Calculated properties

r2SCAN0 gives ZnGa2GeO6 [P-3m1] a theoretical band gap of 2.35 eV.
r2SCAN+rVV10 gives carbon [R-3m] (uniaxial strain ∥ [0001]: +1.2%) a theoretical band gap of 0.00 eV. When C (diamond, Fd-3m) is measured, the band gap is 5.47 eV (undoped).
DFT-HSE06 gives TiMoGe2 [Imm2] a theoretical band gap of 0.00 eV.
GW (G₀W₀@r2SCAN) gives 2H-YCuO2 a theoretical band gap of 3.70 eV. As measured, YCuO2 (phase not stated) has an optical gap of 3.5 eV.
TM gives La3MgN [P4/mmm] a theoretical band gap of 0.00 eV.
GW (G₀W₀@HSE06) predicts that GaAl2P2As [P3m1] has a theoretical band gap of 2.27 eV.
HSEsol gives Ru6Ge2Si [P-6] (same cell size and shape as Pd6Ge2Si) a theoretical band gap of 0.00 eV.
r2SCAN+D4 gives NaHF2 [R-3m] a theoretical band gap of 7.84 eV.
DFT-HSE06 predicts that Ta6AlSn [Pm-3] (on the lattice of Ta6AlGe) has a theoretical band gap of 0.00 eV.
HISS predicts that W2Ta [Cmcm] has a theoretical band gap of 0.00 eV.
DFT-HSE06 predicts that LaCuP2 [I-4m2] (same cell size and shape as YCuP2) has a theoretical band gap of 0.00 eV.
DFT-HSE06 gives In2AlAs2Sb [Imm2] a theoretical band gap of 0.65 eV.
DFT (LDA) predicts that WH [P63/mmc] has a theoretical band gap of 0.00 eV.
HISS gives SrZrO3 [C2/m] a theoretical band gap of 6.09 eV.
MS-PBEl gives In3AlP2Sb2 [P3m1] a theoretical band gap of 0.00 eV.
mBJ gives SiGe [Imm2] a theoretical band gap of 0.68 eV. In the lab, Si0.5Ge0.5 (alloy, amorphous) shows an optical gap of 1.43 eV (film, hydrogenated a-Si,Ge:H, about 50 at.% Ge, magnetron sputtered, Tauc plot).
DFT-HSE06 predicts that NiZnSi [Imma] has a theoretical band gap of 0.00 eV.
HSEsol predicts that lithium tetraselenophosphate [Pmn21] has a theoretical band gap of 2.82 eV.
DFT-PBEsol predicts that Pb3SnO6 [R-3] (pressure: 1.5 GPa) has a theoretical band gap of 0.91 eV.
B3PW91 gives Sc2InN3 [Immm] (at 10 GPa) a theoretical band gap of 2.55 eV.
DFT-HSE06 predicts that LuCuOS [R-3m] has a theoretical band gap of 2.63 eV.
DFT-r2SCAN predicts that CaGeP2 [I-42d] has a theoretical band gap of 1.10 eV.
DFT-HSE06 gives Ga2Te2Se [I41md] a theoretical band gap of 1.72 eV. As measured, Ga2Te2Se (defect zincblende, vacancies without long-range order, F-43m) has a band gap of 1.27 eV (optical transmission and reflectance).
DFT (LDA) predicts that Ni6Cu2C [Fm-3m] has a theoretical band gap of 0.00 eV.
MN12-SX gives GeSi3 [Pmmn] (+3% biaxial strain in the (001) plane, other dimensions held) a theoretical band gap of 0.68 eV.
DFT-HSE06 gives Cu2Ga2Se3Te [C2] (+2.4% shear strain between [100] and [010]) a theoretical band gap of 1.28 eV.
DFT-PBEsol gives Pd2NiSn4 [R-3m] a theoretical band gap of 0.00 eV.
DFT-HSE06 gives ZrVB4 [Immm] a theoretical band gap of 0.00 eV.
DFT-PBEsol gives NaSrIrH6 [F-43m] a theoretical band gap of 3.26 eV.
DFT-HSE06 predicts that Ru3RhAl4 [Pmmm] has a theoretical band gap of 0.00 eV.
HSEsol gives InAl3N4 [P3m1] (+0.8% equibiaxial strain in (0001)) a theoretical band gap of 2.58 eV.
DFT-HSE06 predicts that CsK4CuO2Se [P4/mmm] (uniaxial strain ∥ [001]: -1.5%) has a theoretical band gap of 2.58 eV.